{"formula": "WVO4", "sg": "P21", "xc": "DFT-r2SCAN", "formation energy per atom [eV/atom]": -2.37}
{"formula": "Y4O4TeSe", "sg": "Cmmm", "xc": "DFT (LDA)", "remark": "doubtful: it includes the strain energy of another functional's geometry", "formation energy per atom [eV/atom]": -3.30}
{"formula": "Sb4Se3S3", "case": "sheet", "xc": "PET-OMAD-S (machine-learned potential)", "formation energy per atom [eV/atom]": -0.22}
{"formula": "Sn4Se7S", "sg": "P3m1", "xc": "PET-OMAD-S+D3(BJ) (machine-learned potential)", "remark": "doubtful: it relaxed to a cell whose proportions differ from the given one's by over 8%", "formation energy per atom [eV/atom]": -0.40}
{"formula": "Li5Bi", "sg": "R32", "xc": "DFT-PBEsol", "remark": "doubtful: it includes the strain energy of another functional's geometry", "formation energy per atom [eV/atom]": -0.29}
{"formula": "SrCaZrRuO6", "sg": "I-4", "xc": "DFT-PBEsol", "formation energy per atom [eV/atom]": -2.61}
{"formula": "Sc4As3P", "sg": "Pm-3m", "xc": "DFT (LDA)", "formation energy per atom [eV/atom]": -1.53}
{"formula": "bixbyite gallia", "xc": "r²SCAN+rVV10", "formation energy per atom [eV/atom]": -2.12, "experimental value": "Ga2O3 (β, monoclinic, C2/m): formation enthalpy = -1089.1 kJ/mol"}
{"formula": "Lu2LaYB16", "sg": "Pm", "xc": "MACE-MPA-0 (machine-learned potential)", "formation energy per atom [eV/atom]": -0.57}
{"formula": "wurtz-stannite Cu2MnSiS4", "xc": "DFT (LDA)", "remark": "doubtful: it includes the strain energy of another functional's geometry", "formation energy per atom [eV/atom]": -0.57}
{"formula": "CuInSeS", "sg": "Cc", "xc": "DFT-PBE", "remark": "doubtful: it includes the strain energy of another functional's geometry", "formation energy per atom [eV/atom]": -0.44}
{"formula": "Al4As3Sb", "sg": "Cm", "xc": "DFT-PBE", "formation energy per atom [eV/atom]": -0.38}
{"formula": "Al6VGaO12", "sg": "R3", "xc": "DFT-PBEsol", "formation energy per atom [eV/atom]": -2.86}
{"formula": "Hf2ZrSe5Te", "sg": "Cm", "xc": "PBE+D3(BJ)", "formation energy per atom [eV/atom]": -1.25}
{"formula": "orthorhombic tin(II) sulfide", "sg": "Pnma", "xc": "DFT-PBE", "formation energy per atom [eV/atom]": -0.45, "experimental value": "formation enthalpy = -100 kJ/mol (298 K)"}
{"formula": "SnSi2", "sg": "Imma", "xc": "rev-vdW-DF2", "remark": "doubtful: it includes the strain energy of another functional's geometry", "formation energy per atom [eV/atom]": 0.14}
{"formula": "BiSb3Se2Te4", "sg": "Pm", "xc": "PBE+D3(BJ)", "formation energy per atom [eV/atom]": -0.19}
{"formula": "In3Se2S", "sg": "Cm", "case": "ultrathin sheet, 1L nanosheet", "xc": "PET-OMat-S+D3(BJ) (machine-learned potential)", "formation energy per atom [eV/atom]": -0.46}
{"formula": "Na3AsSe4", "sg": "P-421c", "xc": "revPBE", "formation energy per atom [eV/atom]": -0.74}
{"formula": "wurtzite GaN", "sg": "P63mc", "xc": "DFT-PBE", "formation energy per atom [eV/atom]": -0.47, "experimental value": "formation enthalpy = -160 kJ/mol, or -0.81 eV/atom (298 K, thermochemical tables)"}
{"formula": "Ti3MoN2", "sg": "Imm2", "xc": "PET-OMat-S (machine-learned potential)", "formation energy per atom [eV/atom]": -1.10}
{"formula": "Re3WS4Se4", "sg": "R3m", "xc": "DFT (LDA)", "remark": "doubtful: it includes the strain energy of another functional's geometry", "formation energy per atom [eV/atom]": -0.45}
{"formula": "TiGeSi", "sg": "C2/c", "xc": "DFT (LDA)", "remark": "doubtful: it includes the strain energy of another functional's geometry", "formation energy per atom [eV/atom]": -0.56}
{"formula": "ZrO2", "sg": "P42/nmc", "xc": "r²SCAN+D3(BJ)", "formation energy per atom [eV/atom]": -3.76, "experimental value": "ZrO2 (baddeleyite, P21/c): formation enthalpy = -258.2 kcal/mol"}
{"formula": "alpha-trisilicon tetranitride", "sg": "P31c", "xc": "DFT-PBEsol", "remark": "doubtful: it includes the strain energy of another functional's geometry", "formation energy per atom [eV/atom]": -1.26, "experimental value": "formation enthalpy = -828.9 kJ/mol, or -1.227 eV/atom (α)"}
{"formula": "FeB-type HfSi", "sg": "Pnma", "xc": "PET-OMAD-S (machine-learned potential)", "formation energy per atom [eV/atom]": -0.90, "experimental value": "formation enthalpy = -142 kJ/mol (298 K)"}
{"formula": "germanium(II) sulfide", "sg": "R3m", "xc": "DFT-PBE", "formation energy per atom [eV/atom]": -0.24, "experimental value": "GeS (orthorhombic, Pnma): formation enthalpy = -69 kJ/mol"}
{"formula": "Sn4Pt4S8Te7Se", "sg": "P3m1", "xc": "DFT (LDA)", "remark": "doubtful: it includes the strain energy of another functional's geometry", "formation energy per atom [eV/atom]": -0.32}
{"formula": "dizirconium silicide", "sg": "I4/mcm", "xc": "DFT (LDA)", "remark": "doubtful: it includes the strain energy of another functional's geometry", "formation energy per atom [eV/atom]": -0.84, "experimental value": "formation enthalpy = -50 kcal/mol, or -0.723 eV/atom (CuAl2 type, 298 K)"}
{"formula": "Al6As4BiSb", "sg": "C222", "xc": "PET-OMat-S (machine-learned potential)", "formation energy per atom [eV/atom]": -0.29}
{"formula": "RuIrCo3", "sg": "Cm", "xc": "DFT (LDA)", "remark": "doubtful: it includes the strain energy of another functional's geometry", "formation energy per atom [eV/atom]": 0.06}
{"formula": "copper sulphate", "sg": "Cmcm", "xc": "MACE-MPA-0 (machine-learned potential)", "formation energy per atom [eV/atom]": -1.20, "experimental value": "CuSO4 (Pnma): formation enthalpy = -183 kcal/mol"}